First-principles data

Task: estimate the DFT (PBEsol) result for ZrNiCuAl (No. 216).
Answer: electronic DOS in a window of about ±0.4 eV centered on the Fermi energy 0.470 states/eV per atom

Task: estimate the MS-B86bl result for a neutral carbon vacancy defect (site 1 of 4) in Ti5V3C4 (No. 8) (36-atom cell, from the pure elements) (remark: doubtful: it includes the strain energy of another functional's geometry).
Answer: ΔEf 2.53 eV

Task: estimate the WC result for sodium replacing calcium (12-fold site) in Ca3Pd9B2Sn (No. 164) (1 in 6).
Answer: electronic DOS in a window of about ±0.4 eV centered on the Fermi energy 0.337 states/eV per atom

Task: estimate the DFT (PBEsol) result for ScZr2NbC4 (Imma).
Answer: atomic volume 12.1 Å³/atom

Task: estimate the DFT (LDA) result for Ca3MoO6 (R-3) (remark: doubtful: it includes the strain energy of another functional's geometry).
Answer: ΔEf -3.18 eV/atom

Task: estimate the DFT (r2SCAN) result for the (11-20) surface of GdPtP (No. 187) (6.2 Å film) (remark: doubtful: it includes the strain energy of another functional's geometry).
Answer: γ_surf 1.47 J m-2

Q: What does DFT (r2SCAN) give for the (110) surface of HfPtCuIn (No. 216) (6.8 Å film)?
A: The calculated bandgap energy is 0.00 eV.

Q: What does OFR2 give for P substituting for S (4-fold site) in V3S4 (P63/m) (1 in 16) (remark: doubtful: it includes the strain energy of another functional's geometry)?
A: The substitution energy E_sub is 1.22 eV.

Task: estimate the r2SCAN+SOC result for Ta2Pd (No. 69).
Answer: electronic DOS in a window of about ±0.2 eV centered on the Fermi energy 0.765 states/eV per atom and mean Fermi speed 4.518 10⁵ m/s

Task: estimate the hybrid DFT (HSE06) result for antimony replacing niobium in Rb2NbCl6 (No. 225) (1 in 4) (remark: doubtful: the average over energy may be far from the value at the Fermi level itself, and can even change the other way).
Answer: electronic DOS in a window of about ±0.4 eV centered on the Fermi energy 0.547 states/eV per atom

Task: estimate the PET-OMAD-S (machine-learned potential) result for Zr6GaBi2 (P-62m).
Answer: atomic volume 22.1 Å³/atom

Q: What does WC give for selenium replacing tellurium in PdTeI (No. 131) (1 in 8) (remark: doubtful)?
A: The electronic DOS in a window of about ±0.4 eV centered on the Fermi energy is 0.486 states/eV per atom.

Task: estimate the DFT (PBEsol) result for Mg5Pb3S4Se2Te2 (I4mm).
Answer: electronic DOS in a window of about ±0.4 eV centered on the Fermi energy 0.041 states/eV per atom

Task: estimate the hybrid DFT (HSE06) result for the (100) surface of Cd4SSe2Te (No. 121) (12.2 Å film) (remark: doubtful: the cell's symmetry or starting geometry may have kept it from a lower structure).
Answer: valence band maximum below the vacuum level 5.04 eV

Task: estimate the DFT (r2SCAN) result for N substituting for C in Ti3AlC (Cmcm) (1 in 6).
Answer: electronic DOS in a window of about ±0.4 eV centered on the Fermi energy 0.623 states/eV per atom

Q: What does r2SCAN+D3(BJ)-ATM give for the (11-20) surface of Na2Li2SrP2 (R-3m) (8.8 Å film)?
A: The conduction band minimum below the vacuum level is 2.25 eV.

Task: estimate the hybrid DFT (HSE06) result for the (110) surface of Ti3Al7 (No. 12) (3.7 Å film).
Answer: work function 4.19 eV

Q: What does HSE06+D3(BJ) give for W2ReS4Se2 (No. 8)?
A: The calculated bandgap energy is 0.00 eV.

Task: estimate the optPBE-vdW result for a neutral tin antisite on the palladium site in PdAgCu4Sn2 (No. 6) (32-atom cell, from the pure elements) (remark: doubtful: it includes the strain energy of another functional's geometry).
Answer: ΔEf 2.41 eV

Q: What does DFT (PBEsol) give for MgHg4STe2Se2 (No. 6)?
A: The calculated bandgap energy is 0.00 eV.

Q: What does DFT (PBEsol) give for SrBaCdPbTe4 (No. 2) (remark: doubtful)?
A: The effective mass of electrons is 0.22 m₀.

Q: What does DFT (PBEsol) give for germanium replacing aluminum in Hf4NiAl (No. 97) (1 in 4)?
A: The substitution energy E_sub is -1.37 eV.

In experiments on undoped LaAlO3 (R-3c), the band gap is 5.6 eV (single crystal, optical measurement).
Task: estimate the AM05 result for Br substituting for O in rhombohedral LaAlO3 (R-3c) (1 in 24).
Answer: calculated largest spacing between adjacent energy levels near the Fermi level 2.668 eV and calculated energy of the lowest unoccupied state relative to the highest occupied state 0.000 eV

Q: What does HSEsol give for the (001) surface of FeZn2 (I41/amd) (16.3 Å film)?
A: The electronic DOS in a window of about ±0.2 eV centered on the Fermi energy is 0.211 states/eV per atom, the spin polarization near the Fermi level is 1.89 % and the maximum spin magnetic moment on a single atom is 3.020 μ_B.